DFT results

monoclinic ordered W₀.₇₅Mo₀.₂₅S₀.₅Se₁.₅ in No. 6 by LAK -> calculated Eg 0.97 eV
zinc blende InP in No. 216, -0.75% uniaxial strain along [110] by GFN1-xTB (tight binding) -> ΔE vs. the undeformed cell 0.330 meV per atom, σ (uniaxial, tension positive) -0.541 GPa
orthorhombic Cu1 Mg6 Sn1 in No. 38, +3% biaxial strain in the (001) plane by DFT (PBE) -> average volume per atom 21.8 A^3/atom
trigonal Cr1 S2 Se2 Ta1 in No. 156, +1.5% biaxial strain in the (0001) plane by DFT-LDA -> average volume per atom 18.1 A^3/atom
Li3Ti8O16 in P-4m2, +3% uniaxial strain along [001], other dimensions held by DFT (PBEsol) -> average nearest-neighbor distance ⟨dNN⟩ 1.981 Å, distance from titanium to the closest atom in its first coordination shell 1.951 Å, longest Ti–X distance (X = first-shell neighbor) 2.038 Å
orthorhombic Mn1 O6 Pd1 Pt2 in No. 65 by r2SCAN meta-GGA -> magnetic moment 0.00 μB per atom
trigonal ordered Ge₀.₂₅Si₀.₇₅ in No. 156, +1.6% uniaxial strain along [0001] by PBE0@PBE -> calculated smallest direct gap 1.951 eV
tetragonal Co2 Fe1 Pd1 in No. 139, +2.4% biaxial strain in the (001) plane, other dimensions held by r2SCAN meta-GGA -> magnetic moment 1.79 μB per atom
trigonal ordered Mg₀.₂₅Hg₀.₂₅Zn₀.₅O in No. 156 by DFT (PBE) -> theoretical density 6.391 g/cm^3, average nearest-neighbor distance ⟨dNN⟩ 2.021 Å, unit cell dimension a 3.346 Å, length of lattice vector c 11.25 Å, mean Hg-site bond distance (CN = 4) 2.274 Å
Sb4P3I3 in Pm, at 4 GPa by DFT (PBEsol) -> density of states within about 0.4 eV of the Fermi energy 0.257 states/eV per atom
monoclinic La1 O4 Ta1 in No. 13 by WC -> average volume per atom 13.6 A^3/atom; vs observed: La1 O4 Ta1 (Cmc21): volume = 13.72 Å³/atom (diffraction)
hexagonal B1 N1 in No. 187, -1% uniaxial strain along [11-20] by GW (G0W0@PBE) -> calculated smallest direct gap 5.946 eV; vs observed: B1 N1 (hexagonal (layered), P63/mmc): smallest direct gap = 6.42 eV (film, 300 K, photocurrent excitation spectroscopy)
cubic Cr1 Na1 O4 Si1 in No. 198 by PBE+U -> unit cell dimension a 7.579 Å
TaW2MoS8 in P3m1 by GFN1-xTB (tight binding) (remark: doubtful: it relaxed to a cell whose proportions differ from the given one's by over 8%) -> density of states within about 0.4 eV of the Fermi energy 0.243 states/eV per atom, VRH shear modulus G 27.15 GPa, VRH-averaged elastic modulus E 70.72 GPa, C11 176.4 GPa, C12 42.85 GPa, C13 13.35 GPa
monoclinic F11 Hf2 Mn1 Tl1 in No. 12 by r2SCAN meta-GGA -> largest on-site spin moment 4.660 μ_B
tetragonal SrSnO₃ by PBE0@PBE -> calculated Eg 3.71 eV; vs observed: SrSnO3 (Pnma): band gap = 4.0 eV (approximate value)
orthorhombic Au1 Bi1 H4 in No. 65, at 1.5 GPa by PBE+D3(BJ) -> density of states within about 0.2 eV of the Fermi energy 0.254 states/eV per atom
orthorhombic Hf1 Mo2 P6 Sr1 in No. 28, +0.5% biaxial strain in the (001) plane by DFT (PBEsol) -> longest Sr–X distance (X = first-shell neighbor) 3.302 Å, strain perpendicular to the (001) plane -0.276 %
orthorhombic ordered Hf₀.₅Zr₀.₂₅Ti₀.₂₅O₂ in No. 38 by GW (G0W0@PBEsol) -> calculated smallest direct gap 4.636 eV
ScB5P6 in Amm2 by DFT-LDA -> density of states within about 0.4 eV of the Fermi energy 0.259 states/eV per atom
orthorhombic Co1 P1 W1 in No. 62, -1.5% biaxial strain in the (001) plane by DFT (PBE) -> average volume per atom 12.0 A^3/atom
tetragonal Ga2 La1 O6 Y1 in No. 123, at 6 GPa by rSCAN -> harmonic average of the effective mass of holes over crystal directions 0.904 mₑ
Hf2ZrCN2 in Imm2, -1% biaxial strain in the (001) plane by DFT-LDA -> density of states within about 0.2 eV of the Fermi energy 0.256 states/eV per atom, ΔE vs. the undeformed cell 4.439 meV per atom, average in-plane normal stress (+ tensile, − compressive) -6.110 GPa
monoclinic Hf1 Mo1 N4 Nb2 in No. 8 by DFT (PBE) -> unit cell dimension a 12.30 Å, lattice parameter b 2.989 Å, length of lattice vector c 5.168 Å, theoretical density 9.944 g/cm^3, average nearest-neighbor distance ⟨dNN⟩ 2.190 Å, β angle of the conventional unit cell 114.8 °
orthorhombic Br2 F2 Ti1 in No. 65, +0.8% biaxial strain in the (010) plane by MACE-MPA-0+D3(BJ) (machine-learned potential) (remark: without LO-TO splitting) -> highest phonon wavenumber at q = 0 (without LO–TO splitting) 334 cm-1
rhombohedral ordered Ge₁.₅Si₁.₅N₄ in No. 146 by DFT-LDA -> average volume per atom 10.3 A^3/atom
orthorhombic Ga1 In2 P3 in No. 44, -0.8% uniaxial strain along [010] by DFT (PBE) -> harmonic average of the effective mass of holes over crystal directions 0.165 mₑ
hexagonal Al1 C2 V3 in No. 194 by MACE-MPA-0 (machine-learned potential) -> C44 149.8 GPa, Poisson's ratio (Voigt–Reuss–Hill average) 0.261, longitudinal sound velocity vl (polycrystalline) 8.883 km/s, polycrystalline transverse sound velocity 5.051 km/s, ΘD (elastic) 753.2 K
tetragonal ordered MgS₀.₅Se₀.₅ in No. 115, +1.2% biaxial strain in the (001) plane by DFT (PBE) -> εs 7.1
trigonal Co2 I1 N1 in No. 156 by PET-OMat-S (machine-learned potential) -> formation energy from the elements 0.35 eV atom⁻¹
rhombohedral BiFeO3 in R3c by WC (remark: not the ground state) -> magnetic moment 0.89 μB per atom; vs observed: BiFeO3 (perovskite): saturation moment per atom = 0.01 μB (in a saturating field, 5 K, weak ferromagnetism of canted antiferromagnet, epitaxial film, SQUID magnetometry)
Se2 V1, two-dimensional structure by DFT (PBE) -> largest on-site spin moment 0.937 μ_B